{"formula": "Cs₃CaPb₂Cl₉", "sg": "P-3m1, No. 164", "xc": "HSE06", "theoretical least direct gap [eV]": 4.24, "theoretical band gap with spin-orbit coupling [eV]": 3.25, "theoretical least direct gap with spin-orbit coupling [eV]": 3.25}
{"formula": "CaMg₃GeN₄", "sg": "I4₁/a, No. 88", "xc": "HSE06", "theoretical least direct gap [eV]": 3.49, "theoretical band gap with spin-orbit coupling [eV]": 3.40}
{"formula": "Rb₆Pd₃Br₄Cl₈", "sg": "Amm2, No. 38", "xc": "HSE06", "theoretical least direct gap [eV]": 2.76, "theoretical band gap with spin-orbit coupling [eV]": 2.71}
{"formula": "Cs2CdSnO4", "sg": "I-4", "xc": "HSE06", "theoretical least direct gap [eV]": 3.38, "theoretical band gap with spin-orbit coupling [eV]": 3.38, "theoretical least direct gap with spin-orbit coupling [eV]": 3.38}
{"formula": "LiPuO2(PO4)", "sg": "P-1", "xc": "HSE06", "theoretical least direct gap [eV]": 3.19}
{"formula": "CsRbZrCl₆", "sg": "P-31c, No. 163", "xc": "HSE06", "theoretical least direct gap [eV]": 5.07, "theoretical band gap with spin-orbit coupling [eV]": 5.04}
{"formula": "C₁₆H₁₇NO₄SZn", "sg": "P2₁, No. 4", "xc": "HSE06", "theoretical least direct gap [eV]": 3.22, "theoretical band gap with spin-orbit coupling [eV]": 3.20}
{"formula": "BiS₂", "sg": "P2₁, No. 4", "experiment": "BiS2 (monoclinic high-pressure phase, C2/m): band gap 1.1 eV (powder, UV-Vis-NIR spectroscopy)", "xc": "HSE06", "theoretical least direct gap [eV]": 1.53, "theoretical band gap with spin-orbit coupling [eV]": 0.96, "theoretical least direct gap with spin-orbit coupling [eV]": 1.03}
{"formula": "Sr2CaSe3", "sg": "P-3m1", "xc": "HSE06", "theoretical least direct gap [eV]": 3.77, "theoretical band gap with spin-orbit coupling [eV]": 2.86, "theoretical least direct gap with spin-orbit coupling [eV]": 3.64}
{"formula": "IrS₂", "sg": "Pnma, No. 62", "experiment": "optical gap 0.9 eV (300 K, direct)", "xc": "GW (G₀W₀@r2SCAN)", "theoretical least direct gap [eV]": 1.12, "quasiparticle weight at valence top": 0.75, "quasiparticle weight at conduction bottom": 0.76, "theoretical band gap with spin-orbit coupling [eV]": 1.01, "theoretical least direct gap with spin-orbit coupling [eV]": 1.11}
{"formula": "Cs₃Mn₄P₁₂O₃₆", "sg": "Cm, No. 8", "xc": "HSE06", "theoretical least direct gap [eV]": 1.53}
{"formula": "C₆H₆N₉Na₃O₃", "sg": "P-62c, No. 190", "xc": "HSE06", "theoretical least direct gap [eV]": 5.09, "theoretical band gap with spin-orbit coupling [eV]": 5.09}
{"formula": "C₂₁H₁₅BrO", "sg": "Cc, No. 9", "xc": "HSE06", "theoretical least direct gap [eV]": 2.92, "theoretical band gap with spin-orbit coupling [eV]": 2.90}
{"formula": "MgB₄O₇", "sg": "Cmcm, No. 63", "xc": "HSE06", "theoretical least direct gap [eV]": 9.06, "theoretical band gap with spin-orbit coupling [eV]": 8.93}
{"formula": "K₂GeF₄", "sg": "Cmcm, No. 63", "xc": "HSE06", "theoretical least direct gap [eV]": 3.52, "theoretical band gap with spin-orbit coupling [eV]": 3.36}
{"formula": "NdTaO₄", "sg": "P2/c, No. 13", "xc": "HSE06", "remark": "4f levels left out", "theoretical least direct gap [eV]": 5.96, "theoretical band gap with spin-orbit coupling [eV]": 5.54, "theoretical least direct gap with spin-orbit coupling [eV]": 5.91}
{"formula": "C₉H₁₂BIO₅", "sg": "P-1, No. 2", "xc": "HSE06", "theoretical least direct gap [eV]": 4.35, "theoretical band gap with spin-orbit coupling [eV]": 4.30, "theoretical least direct gap with spin-orbit coupling [eV]": 4.31}
{"formula": "Li₄PdHfO₆", "sg": "C2, No. 5", "xc": "HSE06", "theoretical least direct gap [eV]": 3.68, "theoretical band gap with spin-orbit coupling [eV]": 3.55, "theoretical least direct gap with spin-orbit coupling [eV]": 3.68}
{"formula": "KLiFeBr₄", "sg": "I-4, No. 82", "xc": "r2SCAN+U+rVV10", "theoretical least direct gap [eV]": 2.86}
{"formula": "hcp Kr", "sg": "P63/mmc", "experiment": "Kr (Fm-3m): band gap 11.59 eV; Kr (solid, Fm-3m): band gap 11.7 eV (from Wannier series limit, n=2 and 3 lines, optical exciton series)", "xc": "HSE06", "theoretical least direct gap [eV]": 8.68, "theoretical band gap with spin-orbit coupling [eV]": 8.44, "theoretical least direct gap with spin-orbit coupling [eV]": 8.44}
{"formula": "CsTlSnSe₂", "sg": "C2/m, No. 12", "xc": "HSE06", "theoretical least direct gap [eV]": 1.50, "theoretical band gap with spin-orbit coupling [eV]": 1.12, "theoretical least direct gap with spin-orbit coupling [eV]": 1.44}
{"formula": "Cs2NaCrH6", "sg": "P-3m1", "xc": "r2SCAN", "theoretical least direct gap [eV]": 3.30}
{"formula": "ScInW₂O₈", "sg": "P-3m1, No. 164", "xc": "HSE06", "theoretical least direct gap [eV]": 4.44, "theoretical band gap with spin-orbit coupling [eV]": 4.27}
{"formula": "ordered Mg₀.₂₅Cd₀.₇₅S", "sg": "P-43m, No. 215", "xc": "GW (G₀W₀@r2SCAN)", "theoretical least direct gap [eV]": 3.11, "quasiparticle weight at valence top": 0.77, "quasiparticle weight at conduction bottom": 0.81, "theoretical band gap with spin-orbit coupling [eV]": 3.10, "theoretical least direct gap with spin-orbit coupling [eV]": 3.10}
{"formula": "CsNpSnSe3", "sg": "P21/m", "xc": "HSE06", "theoretical least direct gap [eV]": 1.25}
{"formula": "Lu₃BiSn₄O₁₄", "sg": "R-3m, No. 166", "xc": "HSE06", "theoretical least direct gap [eV]": 4.72, "theoretical band gap with spin-orbit coupling [eV]": 4.37, "theoretical least direct gap with spin-orbit coupling [eV]": 4.63}
{"formula": "BaTiO3", "sg": "C2/m", "experiment": "BaTiO3 (tetragonal, P4mm): smallest direct gap 3.05 eV (single crystal, 298 K, from k^2 extrapolation, optical absorption edge), band gap 3.3 eV", "xc": "HSE06", "theoretical least direct gap [eV]": 5.44, "theoretical band gap with spin-orbit coupling [eV]": 5.35}
{"formula": "Gd₂MoO₃(SeO₃)₃", "sg": "P-1, No. 2", "xc": "r2SCAN", "theoretical least direct gap [eV]": 3.28}
{"formula": "Tl2Cu(SO4)2·6H2O", "sg": "P21/c", "xc": "HSE06", "theoretical least direct gap [eV]": 4.34, "theoretical band gap with spin-orbit coupling [eV]": 4.33}
{"formula": "Rb₂MgZnP₂", "sg": "Ibam, No. 72", "xc": "r2SCAN+rVV10", "theoretical least direct gap [eV]": 1.45}
{"formula": "Ca2NiSbO6", "sg": "P21/m", "xc": "HSE06", "theoretical least direct gap [eV]": 0.99}
{"formula": "Ca₃SnTe₄", "sg": "P4/mmm, No. 123", "xc": "HSE06", "theoretical least direct gap [eV]": 0.97, "theoretical band gap with spin-orbit coupling [eV]": 0.84, "theoretical least direct gap with spin-orbit coupling [eV]": 0.84}